Sr3BiCuTi3O12 [R3c]; DFT (r2SCAN); bulk modulus: 143 GPa
Y4AlSe2 [Cmcm]; r2SCAN+rVV10; magnetization M: 0.00 μB per atom
Ag2HgGeSe2S2 [P1]; DFT (r2SCAN); atomic volume: 24.6 Å3/atom
FeV3N4 [P63/mmc]; DFT (r2SCAN); bulk modulus: 286 GPa
LaNiSn2 [Cmcm]; DFT (r2SCAN); bulk modulus: 83 GPa
SeO2 [P41212]; r2SCAN+rVV10; density ρ: 4.41 g/cm³; decomposition energy ΔEd (compound minus competing phases): 53 meV/atom; atomisation energy per atom: 3.50 eV/atom [measured: SeO2 (downeyite, P42/mbc): density 4.161 g/cm³ (X-ray)]
Sc2Th3N6 [R-3c]; HSEsol; formation energy from the elements: -1.86 eV/atom
talc (Mg3Si4O10(OH)2) [P-1]; DFT (r2SCAN); formation energy from the elements: -2.81 eV/atom [measured: formation enthalpy -5897.9 kJ/mol (talc, 298 K, synthetic sample, drop solution calorimetry)]
InGa2Te3 [C2/m]; r2SCAN+rVV10; atomic volume: 32.4 Å3/atom
NaSr4SiS4 [C2]; r2SCANh; formation energy from the elements: -1.97 eV/atom
LiAgMg2Pd(PO4)2(SO4) [C2/c], (010) surface; r2SCAN+rVV10; surface formation energy: 0.70 J m-2
Pt3In5 [I4/m]; DFT (r2SCAN); atomic volume: 20.8 Å3/atom
LiOCN [R3m]; G0W0 from r2SCAN; smallest direct energy gap from single-shot GW with r²SCAN orbitals and eigenvalues: 8.54 eV; ΔEg (direct minus fundamental, G0W0 from r²SCAN): 0.18 eV
Y3PdCu(10-11) surface [R3]; DFT (r2SCAN); surface formation energy: 1.07 J m-2
Sr4As2Te(321) surface [I-42d]; r2SCAN+rVV10; surface formation energy: 0.76 J m-2
BaSb2P [C2/m]; r2SCAN+rVV10; formation energy from the elements: -0.64 eV/atom
BeZnSi2As4 [P-42c]; DFT (r2SCAN); bulk modulus: 81 GPa
Sr2FeO3F [P4/nmm]; r2SCAN+U; maximum local magnetic moment: 3.78 μ_B; Js: 0.00 T; energy of the lowest non-ferromagnetic order relative to the ferromagnetic state: -214 meV per magnetic atom
rhombohedral GaF3; r2SCAN+rVV10; modulus of rigidity: 53 GPa; Young's modulus (Y): 119 GPa
Ba4Sr4Y4Al3SiO17N2F [Cm]; DFT (r2SCAN); atomic volume: 14.1 Å3/atom
SiC [P-6m2]; DFT (r2SCAN); formation energy from the elements: -0.15 eV/atom [measured: SiC (phase not stated): formation enthalpy -65.3 kJ/mol (298 K, marked uncertain)]
Nb3As [Pm-3n]; DFT (r2SCAN); atomic volume: 16.8 Å3/atom [measured: Nb3As (P42/n): volume 17.22 Å³/atom (diffraction)]
Ru2Ir3B3(10-11) surface [P-6m2]; DFT (r2SCAN); surface formation energy: 2.49 J m-2
orthorhombic La2Ti2O7 [Cmc21]; r2SCAN+U; modulus of rigidity: 73 GPa; Young's modulus (Y): 188 GPa